Calculated properties

## Al3P2As [Cc]
HSE06@PBE results
calculated minimum direct band gap: 2.397 eV

## alpha-quartz germanium dioxide
PBE+D3 results
calculated minimum direct band gap: 3.252 eV
measured: band gap 6.6 eV (hexagonal, quartz type)

## ordered In$_{0.5}$Ga$_{0.5}$N [Pmc2$_{1}$, orthorhombic]
HSE06@PBE results
calculated minimum direct band gap: 1.409 eV
measured: In0.5Ga0.5N (alloy, wurtzite, P63mc): band gap 1.75 eV (film, 295 K, optical absorption)

## In2SeS, sheet
HSE06@PBE results
calculated minimum direct band gap: 2.638 eV

## 2H-silicon carbide, P = 12 GPa, initial structure: wurtzite
GW (G₀W₀@PBE) results
calculated minimum direct band gap: 5.119 eV
measured: SiC (cubic, F-43m) at ambient pressure: smallest direct gap 6.0 eV (300 K)

## CuPt-ordered GaP$_{0.5}$As$_{0.5}$
PBE0@PBE results
calculated minimum direct band gap: 2.474 eV
measured: GaP0.5As0.5 (alloy, F-43m): smallest direct gap 2.04 eV (polycrystal, 1e+17 carriers per cm³, 300 K, electroreflectance)

## Al$_{3}$B$_{3}$N$_{5}$P [P3m1, trigonal]
TPSS results
calculated minimum direct band gap: 0.415 eV

## Ba$_{3}$Y$_{2}$S$_{6}$ [I4/mmm, tetragonal], shear strain of +3.38% between the [100] and [001] directions
DFT-PBE results
calculated minimum direct band gap: 1.681 eV